DFT results

[HSE06 with spin-orbit coupling] Cs2SnGeBr6 [Amm2]: proportion of conduction band edge spin polarization along one axis, HSE06 hybrid functional = 100 %, HSE06 spin splitting at the conduction band minimum = 0.000 meV, HSE06 split-off energy at the conduction band minimum = 0.360 eV, energy gap E_g from the HSE06 hybrid functional with spin–orbit interaction = 0.63 eV, HSE06 VB-edge uniaxial spin fraction = 58 %, VB-edge spin splitting Δ_v from HSE06 = 0.000 meV; vs measured: Cs2SnGeBr6 (alloy, Pm-3m): band gap 1.9 eV (diffuse reflectance)
[HSE06 with spin-orbit coupling] tungsten tetrachloride oxide [No. 79]: proportion of conduction band edge spin polarization along one axis, HSE06 hybrid functional = 49 %, HSE06 spin splitting at the conduction band minimum = 10 meV, energy gap E_g from the HSE06 hybrid functional with spin–orbit interaction = 2.86 eV, VB-edge spin splitting Δ_v from HSE06 = 16 meV, coefficient of the k-linear term in the conduction-band-edge spin splitting calculated with HSE06 = 0.16 eV Å, overall single-axis fraction of the CBM spin texture (HSE06) = 49 %
[HSE06 with spin-orbit coupling] Ca2CdBiAs [Cmc21]: proportion of conduction band edge spin polarization along one axis, HSE06 hybrid functional = 86 %, HSE06 spin splitting at the conduction band minimum = 32 meV, energy gap E_g from the HSE06 hybrid functional with spin–orbit interaction = 0.55 eV, VB-edge spin splitting Δ_v from HSE06 = 17 meV, HSE06 Rashba coefficient α_R at the CBM = 1.05 eV Å, α_R (VBM, HSE06) = 0.75 eV Å
[HSE06 with spin-orbit coupling] Ag4PbSI4 [No. 156]: proportion of conduction band edge spin polarization along one axis, HSE06 hybrid functional = 50 %, HSE06 spin splitting at the conduction band minimum = 33 meV, energy gap E_g from the HSE06 hybrid functional with spin–orbit interaction = 1.59 eV, VB-edge spin splitting Δ_v from HSE06 = 0.000 meV, HSE06 Rashba coefficient α_R at the CBM = 0.64 eV Å, α_R (VBM, HSE06) = 0.01 eV Å